Simulation summary

compound  symmetry  system  theory  remark  result  expt.
Ba2SrRuSb2O6  P-3m1  -  DFT (r2SCAN)  doubtful: the cell and its end members may not have kept one structure  ΔH_mix relative to Ba3RuSb2O6 (P-3m1) and Sr3RuSb2O6 (P-3m1) -4.648 meV atom⁻¹  -
(10-11)-oriented mu-Ta6Ni7 surface  -  12.3 Å thick film  DFT (PBEsol)  -  WF 4.4 eV  -
CuAl2-type Ta2Ni  -  point defect Fe_Ni, 1 in every 8 substituted  DFT (PBEsol)  -  mean density of states in a window of roughly ±0.4 eV centred on EF 0.918 states/eV per atom  -
Lu2Cu2SrPbSe6  Amm2  -  DFT (PBEsol)  -  D_calc 7.592 g/cm³; average nearest-neighbour interatomic distance 2.597 Å; cell length a 10.28 Å; unit-cell parameter b 3.977 Å; unit-cell parameter c 13.33 Å; avg. distance from Pb to its 6 NNs 3.100 Å  -
Li2PdBr6  P-31m  -  TASK  -  electron effective mass m* 3.38 m₀  -
Y2Pt3NiGe4  C222  -  DFT (PBEsol)  doubtful: the k-mesh, or the interpolation on it, may be too coarse  cell length a 5.716 Å; unit-cell parameter b 5.745 Å; unit-cell parameter c 10.68 Å  -
TiNb2Ru4Al  R-3m  neutral Ru vacancy (next to 3 Al, 4 Nb and 1 Ti), 32-atom cell  EV93  -  mean density of states in a window of roughly ±0.4 eV centred on EF 0.386 states/eV per atom  -
(001)-oriented SrMg4Ag2 surface  P4_2/mnm  9.1 Å thick film  vdW-DF-C09  -  WF 2.9 eV  -
In2AlAs3  P-3m1  point defect Al_As[0] (next to 6 In), 24-atom supercell, referenced to the pure elements  DFT-LDA  doubtful: it includes the strain energy of another functional's geometry  energy of formation 0.8 eV  -
Zn3Al  R-3m  -  SevenNet-0 (machine-learned potential)  -  VRH shear modulus G 9.39 GPa; Hill Young's modulus EH 27.01 GPa; elastic stiffness coefficient c11 79.48 GPa; elastic stiffness coefficient c12 64.46 GPa; elastic stiffness coefficient c13 69.42 GPa; elastic stiffness coefficient c33 103.2 GPa  -
m-ZrO2  -  point defect Mg_Zr, 1 in every 8 substituted  DFT (PBEsol)  -  ΔE_sub 7.6 eV  -
CsMnBr3  P6_3/mmc  -  hybrid DFT (HSE06)  not the ground state  highest spin moment of any atom 4.657 μ_B  ordered moment 3.3 μB (for Mn, neutron diffraction)
(110)-oriented MgNbRuAl surface  F-43m  17.7 Å thick film  HISS  -  calculated electronic band gap 0.0 eV  -
Ca3BSbO3  P6_3/mmc  point defect P_O, 1 in every 18 substituted  DFT-LDA  doubtful  M_tot per cell 0.000 μ_B; highest spin moment of any atom 0.000 μ_B  -
BaAu5  P6/mmm  -  DFT (r2SCAN)  -  E_f -0.4 eV/atom  -
Bi3InSb2Te9  -  atomically thin sheet  hybrid DFT (HSE06)  -  calculated max. energy gap near EF 1.065 eV; calculated HOMO-LUMO energy gap ΔEHL 1.065 eV  -